DFT results

Cd2Pb2SSe3 (No. 8), at p = 4.5 GPa; sX-LDA; calculated direct gap Eg,dir: 1.109 eV
CrH6Na3 (No. 12), -1.5% biaxial strain parallel to (001); hybrid DFT (HSE06); unit-cell parameter a: 9.202 Å; length of lattice vector b: 5.329 Å; length of lattice vector c: 5.430 Å; calculated density: 1.903 g/cm3; mean nearest-neighbour (NN) spacing: 1.885 Å; shortest Na nearest-neighbour distance: 2.175 Å
ordered ZnSe0.5Te0.5 (No. 160); Stillinger-Weber (force field); cell volume per atom: 25.6 Å^3/atom
Au2Ba4BiP (No. 47); PET-OMat-S+D3(BJ) (machine-learned potential); E_f: -0.85 eV/atom
hexagonal close-packed niobium; LDA (VWN) (remark: doubtful: it includes the strain energy of another functional's geometry); energy relative to bcc: 322.3 meV atom⁻¹
FeNb8 (No. 69), at p = 8 GPa; DFT (PBEsol); calculated band gap Eg: 0.00 eV
GeO6TaY (No. 149), -2% biaxial strain parallel to (0001); hybrid DFT (HSE06); calculated band gap Eg: 5.40 eV
Cu5Ni (No. 65), at p = 5 GPa; DFT (r2SCAN); electronic DOS in a window of about ±0.2 eV centered on the Fermi energy: 0.355 states/eV per atom; Voigt–Reuss–Hill shear modulus: 68.81 GPa; Hill-averaged Young's modulus: 185.1 GPa; VRH Poisson's ratio: 0.345; polycrystalline longitudinal sound velocity: 5.521 km/s; isotropic aggregate VS: 2.687 km/s
ordered Cd0.375Hg0.625O (No. 1), at p = 4 GPa; rev-vdW-DF2; cell volume per atom: 14.3 Å^3/atom
InLa2Te (No. 166); DFT (PBEsol); cell volume per atom: 33.2 Å^3/atom
Co2Lu3Zn (No. 123); PET-OMat-S (machine-learned potential); K0: 74 GPa
Ca2CdSb2 (No. 36); SevenNet-l3i5 (machine-learned potential); cell volume per atom: 30.1 Å^3/atom [expt.: Ca2CdSb2 (Pnma): volume = 29.25 Å³/atom (120 K, diffraction)]
Au4Ag4Ge (I4/mmm); DFT (r2SCAN); unit-cell parameter a: 8.886 Å; length of lattice vector c: 3.976 Å; calculated density: 13.67 g/cm3; mean nearest-neighbour (NN) spacing: 2.876 Å
Ni7Au2 (P-62m); hybrid DFT (HSE06) (remark: doubtful); E_f: 0.01 eV/atom
stannite-type copper zinc germanium sulfide, uniaxial strain ε = +1% along [001]; PET-OMat-S (machine-learned potential); cell volume per atom: 19.1 Å^3/atom
FH6NSi (No. 160); DFT (r2SCAN); conduction-band effective mass: 0.61 m₀